According to PBE, BaAu4As2 (#166) has an atomic volume of 22.8 Å³/atom. At the PBEsol level, VNbO4 (#14) shows an atomic volume of 10.8 Å³/atom. According to PET-OMAD-S (machine-learned potential), MoWN2 (#156) ((10-10)-plane biaxial strain: +1%) has an atomic volume of 10.0 Å³/atom. In experiments on YPO4 (I41/amd), the volume is 11.90 Å³/atom (diffraction). At the PET-OMat-S (machine-learned potential) level, rhabdophane-type yttrium(III) phosphate shows an atomic volume of 14.5 Å³/atom. According to PBE+U, K14Ni2O9 (#1) has an atomic volume of 20.9 Å³/atom. According to PBE, Pb2SnTiO6 (P4/mmm) has an atomic volume of 13.2 Å³/atom. As measured, CdCl2 (R-3m) has a volume of 24.94 Å³/atom (diffraction). According to LDA, cadmium dichloride (CdCl2) (#166) has an atomic volume of 23.3 Å³/atom. According to PET-OMat-S (machine-learned potential), HfV2H4 (#88) ((001)-plane biaxial strain: -1.5%) has an atomic volume of 8.1 Å³/atom. According to SevenNet-0 (machine-learned potential), PbSrTi2O6 (#99) has an atomic volume of 12.6 Å³/atom. At the PET-OMat-S (machine-learned potential) level, Sn3Ge5 (#156) ((0001)-plane biaxial strain: -1%) shows an atomic volume of 28.1 Å³/atom. At the PBEsol level, HfZr6TiN8 (#10) (+1.5% [010] uniaxial strain) shows an atomic volume of 11.5 Å³/atom. At the PET-OMAD-S (machine-learned potential) level, CsCl-type lithium auride (#221) shows an atomic volume of 14.3 Å³/atom. At the MACE-MPA-0 (machine-learned potential) level, Mo9PtNiCu (#99) ((001)-plane biaxial strain: +0.8%) shows an atomic volume of 15.0 Å³/atom. At the MACE-MPA-0 (machine-learned potential) level, PdNi (#166) shows an atomic volume of 13.4 Å³/atom. In experiments on NbC (Fm-3m) at ambient pressure, the volume is 11.16 Å³/atom (diffraction). According to LAK, rock-salt columbium carbide (#225) (external pressure of 4.5 GPa) has an atomic volume of 11.3 Å³/atom. According to PET-OMAD-S (machine-learned potential), In3GaPAs3 (#25) has an atomic volume of 26.0 Å³/atom.